[DFT (PBEsol)] Ge2Si3 (space group Imma), neutral Ge vacancy (next to 2 Ge and 2 Si), 50-atom cell, Ge-rich: energy of formation = 2.9 eV
[HSEsol] Ca4Ag2ZnGa (space group R-3m), (11-20) surface, 12.8 Å film (remark: doubtful: it includes the strain energy of another functional's geometry): E_surf = 0.7 J m-2
[MACE-MPA-0 (machine-learned potential)] P4Ti (space group #15): VRH shear modulus G = 51.14 GPa, Young's modulus (Voigt–Reuss–Hill average) = 129.7 GPa, frequency of the highest optical mode at Γ in the computed cell = 406.1 cm^-1, νH = 0.268, polycrystalline longitudinal sound velocity = 7.012 km/s, transverse acoustic velocity vT in polycrystalline form = 3.947 km/s
[HISS] KGaSe2 (space group C2/c), (001) surface, 21.4 Å film: computed Eg^dir = 3.778 eV
[hybrid DFT (HSE06)] AlTa3, (010) thin film, ca. 10 Å thick, in the ordered crystal's own setting, outermost Al sites occupied by In: electronic DOS in a window of about ±0.2 eV centered on the Fermi energy = 0.740 states/eV per atom
[MACE-MPA-0 (machine-learned potential)] MnP-type SV: atomic volume = 13 Å³ per atom [experiment: volume 14.11 Å³/atom (diffraction)]
[PBEsol+D3(BJ)] GaIn7SSe7 (space group #6), neutral In monovacancy (site 5 of 7), supercell size: 32 atoms, reference: pure elements (remark: doubtful: it includes the strain energy of another functional's geometry): energy of formation = 2.7 eV
[HSE06+D3(BJ)] ClHOTh (space group #166), 2D sheet, 2 monolayers: computed Eg = 5.4 eV
[DFT (r2SCAN)] Ag4BaSb2 (space group #136), (1 0 0) surface, film 12.7 angstroms in thickness: average nearest-neighbour interatomic distance = 2.886 Å, vertical distance between the film's topmost and bottommost nuclei = 12.52 Å, smallest interatomic separation = 2.684 Å
[PET-MAD-S 1.6+D3(BJ) (machine-learned potential)] In2TeS (space group R3m): C44 = 9.55 GPa, νH = 0.284
[DFT (r2SCAN)] O10SSeSn2 (space group #5): bulk modulus B = 63 GPa
[DFT (PBEsol)] Co2CuTi3 (space group #164), (10-10) surface, film 7.2 angstroms in thickness: electronic DOS in a window of about ±0.2 eV centered on the Fermi energy = 1.085 states/eV per atom, maximum site-projected spin moment = 0.000 μ_B
[MACE-MPA-0 (machine-learned potential)] CoNi2Si3V3 (space group #156): C44 = 34.59 GPa, νH = 0.374, polycrystalline longitudinal sound velocity = 5.891 km/s, transverse acoustic velocity vT in polycrystalline form = 2.643 km/s, elastic Debye temperature θD = 370.1 K
[DFT (r2SCAN)] ZrPdAs (space group P31m), neutral Pd-on-Zr antisite, 27-atom cell, from the pure elements: energy of formation = 1.2 eV
[DFT (r2SCAN)] Co2GaY2 (space group #65) (remark: doubtful): E_form = -0.3 eV atom⁻¹
[SevenNet-l3i5 (machine-learned potential)] Y4In2O9 (space group Cm): E_form = -2.8 eV atom⁻¹
[DFT (PBEsol)] IrRu4Sc6 (space group #44): computed Eg = 0.0 eV
[hybrid DFT (HSE06)] As2K2Pt (space group #63): computed Eg = 1.0 eV
[DFT (r2SCAN)] MnB (space group Cmcm), Rh substituting for Mn, 1 in 12: lattice parameter along the a axis = 3.006 Å, b-axis lattice constant = 7.683 Å, c = 2.958 Å, doped-site bond distance d_avg, averaged over the 7 nearest neighbours = 2.239 Å, ΔV/V (per-atom volumes) = 2.367 %
[hybrid DFT (HSE06)] ordered Mg0.75Zn0.25O (space group #15), Cu-on-Zn substitution, 1-in-4 replacement: computed E_LUMO − E_HOMO = 2.978 eV, total spin moment per cell = 1 μ_B, maximum site-projected spin moment = 0.755 μ_B
[EV93] CuAsSe2 (space group Pna21) (remark: doubtful: the gap is so narrow that the bands may be inverted): hole effective mass (harmonic mean over directions) = 0.781 mₑ
[SCAN+rVV10] cristobalite-type GeO2 (space group #92), Co-on-Ge substitution, 1-in-8 replacement: computed width of the largest electronic gap close to EF = 1.512 eV, computed E_LUMO − E_HOMO = 1.512 eV [experiment: undoped GeO2 (rutile, P42/mnm): band gap 4.68 eV]
[hybrid DFT (HSE06)] ordered Zr0.5Ti1.5Mn (space group #123): electronic DOS in a window of about ±0.4 eV centered on the Fermi energy = 0.604 states/eV per atom
[HSEsol+SOC] Cu2HfSc3 (space group #123), (1 1 0) surface, film 4.5 angstroms in thickness: work function φ = 3.3 eV
[hybrid DFT (HSE06)] Rh10GeAs4 (space group C2/m), Ag substituting for Rh (site 4 of 5), 1 in 30: electronic DOS in a window of about ±0.4 eV centered on the Fermi energy = 0.303 states/eV per atom
[hybrid DFT (HSE06)] AgCsF6Zr (space group #149): computed width of the largest electronic gap close to EF = 5.440 eV, computed E_LUMO − E_HOMO = 5.440 eV
[DFT (PBEsol)] Al2InN6Sc3 (space group #47), neutral interstitial N, cell size N_atoms = 48: computed width of the largest electronic gap close to EF = 0.295 eV, computed E_LUMO − E_HOMO = 0.295 eV
[MACE-MPA-0 (machine-learned potential)] ordered Si0.5Ge0.125Sn0.375 (space group #25), Co-on-Si substitution (site 3 of 3), 1-in-16 replacement: substitution energy = 0.6 eV
[B1WC] CuS2Sc5Se6 (space group #160) (remark: doubtful: it includes the strain energy of another functional's geometry): alloy formation enthalpy from the F-43m parent compounds Sc5CuS8 and Sc5CuSe8 = 2.901 meV per atom
[HSE03] Ge2PtRh (space group #31), (0 1 0) surface, film 5.5 angstroms in thickness: electronic DOS in a window of about ±0.2 eV centered on the Fermi energy = 0.474 states/eV per atom
[WC] AuHf4S8 (space group #216), (0 0 1) surface, film 5.2 angstroms in thickness: electronic DOS in a window of about ±0.2 eV centered on the Fermi energy = 0.479 states/eV per atom
[DFT (LDA)] 1T-NbTe2: E_form = -0.4 eV atom⁻¹